Calculated properties

DFT-PBEsol gives tetragonal Ti₂PtAu in P4/mmm (remark: doubtful) an average vF of 3.269 10⁵ m/s.
DFT-PBEsol predicts that a trigonal Ga₃AlAs₄(112̄0) slab in P3m1 (6.0 Å slab) has an ionization potential (IP) of 5.4 eV.
RPBE+D3 gives monoclinic Ge₂SiP₃ in Cm a theoretical bandgap energy of 0.3 eV.
DFT-PBE gives a rhombohedral MgZnO₂(112̄0) slab in R3̄m (9.1 Å slab) a mean NN distance of 2.052 angstrom, a vertical distance between the film's topmost and bottommost nuclei of 7.523 angstrom and a minimum nearest-neighbour distance of 2.000 angstrom.
DFT-PBE predicts that InGa3P3As in Amm2 has a crystal density of 4.453 g cm⁻³, a mean NN distance of 2.437 angstrom, a cell parameter a of 4.007 angstrom, a unit cell dimension b of 8.049 angstrom, a length of lattice vector c of 11.37 angstrom and an average bond length from In to its 4 closest atoms of 2.548 angstrom.
PET-MAD-S 1.6 (machine-learned potential) gives substitutional silicon on the aluminum site in orthorhombic Ga₃AlAsP₂Sb in Aem2 (1 out of 4) a substitution energy E_sub of 1.5 eV.
PBE+D3(BJ) gives Sb substituting for Bi (next to 6 Se) in laitakarite (Bi4Se3) in R-3m (1 in 16) a substitution energy E_sub of 0.3 eV.
DFT-r2SCAN gives Bi substituting for S in HgS in P3221 (1 in 12) a total magnetization of the cell of 1 μ_B and a largest atomic spin magnetic moment of 0.258 μ_B.
DFT-r2SCAN gives tetragonal Ba₂Mn₃As₂O₂ in I4̄m2 a DOS within ~0.4 eV of EF of 0.200 states/eV per atom and a largest atomic spin magnetic moment of 3.706 μ_B.
DFT-PBEsol gives monoclinic Cd₄HgZnSe₃Te₃ in Cm a ΔEf of -0.4 eV per atom.
DFT-PBE predicts that zinc blende AlN has a highest Γ-point phonon frequency of the simulation cell of 697.9 1/cm.
DFT-PBE gives a monoclinic W₃Ge₂Si₄(0 1 0) slab in C2/m (9.2 Å slab) a work function of 4.4 eV.
PBE+D3 predicts that a rhombohedral Zn₂AsBr(112̄0) slab in R3m (4.1 Å slab) (remark: doubtful: it includes the strain energy of another functional's geometry) has a surface energy of 0.3 J m⁻².
DFT-PBEsol gives tetragonal TaFeSb in I4̄m2 (-0.5% biaxial strain in the (001) plane, indexed on the ordered cell) a theoretical maximum gap around the Fermi energy of 0.841 eV and a theoretical occupied-unoccupied gap of 0.841 eV. As measured, unstrained TaFeSb (F-43m) has a band gap of 0.53 eV (room-temperature FTIR reflectance).
rSCAN gives a rock salt InAs(0 0 1) slab (14.1 Å slab) (remark: doubtful: it includes the strain energy of another functional's geometry) a surface energy of 0.4 J m⁻². Experimentally, InAs (F-43m) has a surface energy of 0.43 J/m² (single crystal, (110) face, indentation).
MACE-MPA-0+D3(BJ) (machine-learned potential) gives hexagonal Al₂TeSe in P6̄m2 a ΔEf of -0.5 eV per atom.